r²SCAN-L gives 1T-PdSe2 (space group P-3m1) a calculated band gap of 0.00 eV. Experimentally, PdSe2 (distorted pyrite-type orthorhombic, Pbca) has a band gap of 0.4 eV. HSE06 gives CoRu5Sn6 (space group C2/m) (+1.2% biaxial strain in the (001) plane) (remark: doubtful: the cell isn't fully relaxed) a volume of 19.6 Å³/atom. optPBE-vdW predicts that Re3Fe (space group P63/mmc) (on the lattice of Mn3Fe) has a density of states within about 0.2 eV of the Fermi level of 0.745 states/eV per atom. r²SCAN+D4 gives a sheet of CuCl2 (+1.2% uniaxial strain in its plane, at right angles to a shortest lattice vector) an electron affinity of 6.29 eV. HLE17 predicts that AlHf2NbO8 (space group I-4m2) has a hole mass (harmonic mean over directions) of 2.511 m_e and a median energy of the optical transitions of 8.198 eV. HSE06 gives WAl8 (space group I4/mmm) (remark: without LO-TO splitting) a highest zone-center phonon of 338 cm-1. HSE06 gives Ga5AlB2N8 (space group P3m1) (at 3 GPa) a volume of 9.8 Å³/atom. r2SCAN gives InGaAl4Sb4P2 (space group Cm) a volume of 27.1 Å³/atom. HSE06 gives Hf4VMoN4 (space group Cm) a formation energy of -1.36 eV/atom. MACE-MPA-0 (machine-learned potential) gives ErTiSi (space group P4/nmm) (+2.4% biaxial strain in the (110) plane, other dimensions held) an energy relative to the unstrained cell of 17.89 meV/atom and a mean in-plane stress, positive in tension of 5.540 GPa. PBEsol predicts that In2GaAl2As5 (space group I-4m2) has a volume of 24.9 Å³/atom. LDA gives HfZr2Pt4Ge4 (space group Immm) (on the lattice of HfZr2Ni4Ge4) a density of states within about 0.4 eV of the Fermi level of 0.290 states/eV per atom. PET-OMAD-S (machine-learned potential) predicts that InAlSb2 (space group R3m) (-1% biaxial strain in the (0001) plane) has an energy relative to the unstrained cell of 1.804 meV/atom and a mean in-plane stress, positive in tension of -0.926 GPa. r2SCAN gives Ta2Sn3S2Se8 (space group P3m1) a density of states within about 0.4 eV of the Fermi level of 0.280 states/eV per atom. vdW-DF-C09 predicts that zircon-type ScVO4 has a calculated band gap of 2.67 eV. Experimentally, it has an optical gap of 3.49 eV (77 K, lowest band of the luminescence excitation spectrum). HSE06 predicts that Sc6CuTeSe (space group P-6) has a calculated band gap of 0.00 eV. HSE06 gives BaSrSn4O6 (space group Amm2) a calculated band gap of 1.20 eV. MACE-MPA-0 (machine-learned potential) predicts that SrPbSnO4 (space group Cmcm) has a volume of 15.5 Å³/atom. TASK gives HfNbPtS6 (space group P3m1) (-4.5% biaxial strain in the (0001) plane, other dimensions held) a density of states within about 0.2 eV of the Fermi level of 0.222 states/eV per atom. PBEsol predicts that Ce2Ag2O2TeS (space group Imma) has a formation energy of -1.84 eV/atom. PBEsol predicts that TiMo5 (space group Cmmm) has a volume of 15.3 Å³/atom. HSE06+D3 gives SeO2 (space group P212121) (at 3 GPa) a calculated smallest direct gap of 4.994 eV and a hole mass (harmonic mean over directions) of 4.018 m_e. GFN1-xTB (tight binding) gives TiS2 (space group C2/m) a shear modulus (Hill average) of 27.73 GPa, a Young's modulus (Hill average) of 72.98 GPa, a Poisson's ratio (Hill average) of 0.316, a longitudinal speed of sound in a polycrystal of 5.910 km/s and a transverse speed of sound in a polycrystal of 3.067 km/s. r2SCAN predicts that Rb3RhO4 (space group I4/mmm) (-2% uniaxial strain along [100]) has a lattice constant c of 7.361 Å, a density of 4.508 g/cm³, a mean distance to the nearest neighbour of 2.240 Å, a shortest distance from O to its first shell of neighbours of 1.852 Å, a longest distance from O to its first shell of neighbours of 1.852 Å and a mean transverse strain of 0.687 %. revTPSS gives PtCu3Al6 (space group P3m1) (+2.4% biaxial strain in the (0001) plane, other dimensions held) a density of states within about 0.2 eV of the Fermi level of 0.289 states/eV per atom. PET-OMat-S (machine-learned potential) gives In4AsSb3 (space group Pc) a longitudinal speed of sound in a polycrystal of 3.401 km/s, a transverse speed of sound in a polycrystal of 1.847 km/s and an elastic Debye temperature of 188.0 K. r²SCAN+D3(BJ) predicts that La4RhAg3 (space group Pmm2) (-0.75% biaxial strain in the (100) plane) has a density of states within about 0.2 eV of the Fermi level of 0.821 states/eV per atom, an energy relative to the unstrained cell of 0.720 meV/atom and a mean in-plane stress, positive in tension of -0.555 GPa. r2SCAN predicts that PtAuSn6 (space group R-3) (remark: without LO-TO splitting) has a highest zone-center phonon of 169 cm-1. PBEsol predicts that Hf6Zn4CdSi (space group Cmmm) (remark: without LO-TO splitting) has a highest zone-center phonon of 313 cm-1. MACE-MPA-0 (machine-learned potential) gives MoTlO4 (space group Cmmm) (remark: without LO-TO splitting) a highest zone-center phonon of 721 cm-1. r2SCAN gives VBBiO (space group P4/nmm) a magnetic moment of 0.47 μB/atom. HSE06@PBE predicts that YTaO4 (space group P-4m2) (at 10 GPa) has a calculated smallest direct gap of 4.855 eV. In the lab, YTaO4 (C2/c) at ambient pressure shows a band gap of 5.0 eV (transmittance).